At the DFT (r2SCAN) level, Sn3As2P (space group I4/mmm) shows a volume-normalised absorption cross-section of a small spherical particle in water over 400–700 nm of 7.2 μm²/μm³ and a volume-normalised absorption cross-section of a small spherical particle in water over 700–1350 nm of 4.8 μm²/μm³.

At the DFT (r2SCAN) level, TaFe2 (space group P63/mmc) shows a bulk modulus K of 194 GPa.

At the r²SCAN+rVV10 level, Y6Pt2Te3Se (space group C2/m) shows an ε_2^inter(0.5 eV) of 48, an ε_2^inter(0.75 eV) of 29, an ε_2^inter(1 eV) of 16, an ε_2^inter(1.25 eV) of 8.1, an ε_2^inter(1.5 eV) of 4.3 and an ε_2^inter(2 eV) of 4.3.

At the DFT (r2SCAN) level, TiMnP (space group Pnma) shows a ⟨V_Bader⟩(Ti) of 9.8 Å3, a ⟨V_Bader⟩(Mn) of 11.4 Å3 and a ⟨V_Bader⟩(P) of 17.6 Å3.

According to DFT (r2SCAN), BaGaF5 (space group C2/c) has an average volume per atom of 17.4 A^3/atom. When BaGaF5 (P212121) is measured, the volume is 14.02 Å³/atom (diffraction).

According to DFT (r2SCAN), Sr3Rh3Ga8 (space group Immm) has a n(Rh 4d) per atom summed over filled states of 8.5, a band center ε_4d − E_F of occupied Rh states of -2.28 eV, a n(Ga 4s) per atom summed over filled states of 1.2, a band center ε_4s − E_F of occupied Ga states of -6.38 eV, a n(Ga 4p) per atom summed over filled states of 2.2 and a band center ε_4p − E_F of occupied Ga states of -2.90 eV.

According to r²SCAN+rVV10, Ba2IrN (space group P4/mmm) has a ⟨V_Bader⟩(Ba) of 35.9 Å3, a ⟨V_Bader⟩(Ir) of 36.3 Å3 and a ⟨V_Bader⟩(N) of 12.0 Å3.

At the r²SCAN+U level, Ni2HfSnO6 (space group R3) shows a n(Sn 5p) per atom summed over filled states of 0.9, an occupied Sn 5p band center relative to the valence band maximum of -4.47 eV, a n(O 2p) per atom summed over filled states of 5.1 and an occupied O 2p band center relative to the valence band maximum of -2.80 eV.

According to DFT (r2SCAN), MnP-type ZrTe (space group Pnma) has a perceptual lightness L* of 71, a color coordinate a* of 1, a b* coordinate in CIELAB colour space of 4 and a chroma (C*_ab) of 4.

At the DFT (r2SCAN) level, Mg4RhZn3 (space group P4/mmm) shows an average partial charge on magnesium by Bader partitioning of 1.56 e, an average partial charge on rhodium by Bader partitioning of -2.38 e and an average partial charge on zinc by Bader partitioning of -1.29 e.

At the DFT (r2SCAN) level, TiWB4 (space group Immm) shows an elastic stiffness C11 of 668 GPa, an elastic stiffness C12 of 120 GPa, an elastic stiffness C13 of 176 GPa, an elastic stiffness C22 of 669 GPa, an elastic stiffness C23 of 186 GPa and an elastic stiffness C33 of 470 GPa.

At the DFT (r2SCAN) level, Ca2MgRh2Sn3 (space group Cm) shows a volume-normalised absorption cross-section of a small spherical particle in water over 400–700 nm of 20 μm²/μm³ and a volume-normalised absorption cross-section of a small spherical particle in water over 700–1350 nm of 7.6 μm²/μm³.